Simulation summary

Within r2SCAN meta-GGA, tetragonal YbAu4 (No. 87) is found to have an atomic volume of 19.1 Å3/atom. In experiments on it, the volume is 18.13 Å³/atom (diffraction).

Within r2SCAN meta-GGA, trigonal NiMn2O6 (No. 162) is found to have an atomic volume of 9.2 Å3/atom.

Within r²SCAN+rVV10, a substitutionally disordered alloy of MgSeS (S fraction 0.511) (No. 216) is found to have an atomic volume of 24.2 Å3/atom.

Within r²SCAN+U, a substitutionally disordered alloy of Ta2V0.917Mg0.083O6 (No. 136) is found to have an atomic volume of 11.6 Å3/atom.

Within r2SCAN meta-GGA, a substitutionally disordered alloy of Zr5Ge2.25Ir0.75 (No. 193) is found to have an atomic volume of 19.9 Å3/atom.

rhombohedral Ba3W2O9 (No. 167) was studied in r2SCAN meta-GGA, where its atomic volume equals 14.9 Å3/atom. In experiments on it, the volume is 14.80 Å³/atom (diffraction).

NbWTe4 (Cm) was studied in r²SCAN+rVV10, where its atomic volume equals 26.1 Å3/atom.

Within r²SCAN+U, a substitutionally disordered alloy of Sr2V0.25Cr0.75O4 (No. 139) is found to have an atomic volume of 13.1 Å3/atom.

A random alloy of GaSb0.889P0.111 (F-43m) was studied in r²SCAN+rVV10, where its atomic volume equals 27.4 Å3/atom.

Within r2SCAN meta-GGA, a substitutionally disordered alloy of (In0.104Al0.896)2O3 (No. 167) is found to have an atomic volume of 8.9 Å3/atom.

Within r2SCAN meta-GGA, a substitutionally disordered alloy of ScGeSi (Si fraction 0.767) (No. 63) is found to have an atomic volume of 18.3 Å3/atom.

monoclinic CuNbO3 (No. 12) was studied in r2SCAN meta-GGA, where its atomic volume equals 13.8 Å3/atom. Measurements on it find a volume of 13.54 Å³/atom (diffraction).

A random alloy of Hg0.733Ru0.267S (F-43m) was studied in r²SCAN+rVV10 (remark: The cell didn't keep the structure that is given, since its atoms moved up to 1.1 Å from their sites, so its values are those of a distorted form), where its atomic volume equals 22.5 Å3/atom.

A random alloy of Ba3Nb0.5As1.5O8 (R-3m) was studied in r2SCAN meta-GGA, where its atomic volume equals 16.2 Å3/atom.

Within r2SCAN meta-GGA, a substitutionally disordered alloy of GeSn (Sn fraction 0.367) (No. 227) is found to have an atomic volume of 27.1 Å3/atom.

Within r²SCAN+rVV10, monoclinic Bi2O2Se (No. 15) is found to have an atomic volume of 19.7 Å3/atom. When Bi2O2Se (I4/mmm) is measured, the volume is 18.49 Å³/atom (diffraction).

Within r2SCAN meta-GGA, a random alloy of Ir0.25Pt0.75Ge (Pnma) is found to have an atomic volume of 16.1 Å3/atom.

orthorhombic GdYO3 (No. 62) was studied in r2SCAN meta-GGA, where its atomic volume equals 14.6 Å3/atom.

A substitutionally disordered alloy of Cu2CdSi0.875Ge0.125S4 (No. 31) was studied in r2SCAN meta-GGA, where its atomic volume equals 19.2 Å3/atom.

Within r2SCAN meta-GGA, rhombohedral Th3N4 (No. 166) is found to have an atomic volume of 17.0 Å3/atom. As measured, it has a volume of 16.94 Å³/atom (diffraction).

Within r2SCAN meta-GGA, bcc Mo is found to have an atomic volume of 15.6 Å3/atom. As measured, it has a volume of 15.57 Å³/atom (diffraction).

Within r²SCAN+rVV10, a substitutionally disordered alloy of ZnSn0.375Ge0.625As2 (No. 122) is found to have an atomic volume of 23.3 Å3/atom.

A substitutionally disordered alloy of CdZnSe (Cd fraction 0.25) (No. 186) was studied in r²SCAN+rVV10, where its atomic volume equals 23.8 Å3/atom.

Within r2SCAN meta-GGA, a substitutionally disordered alloy of Sr4Ir0.5Pd0.5O6 (No. 167) is found to have an atomic volume of 14.8 Å3/atom.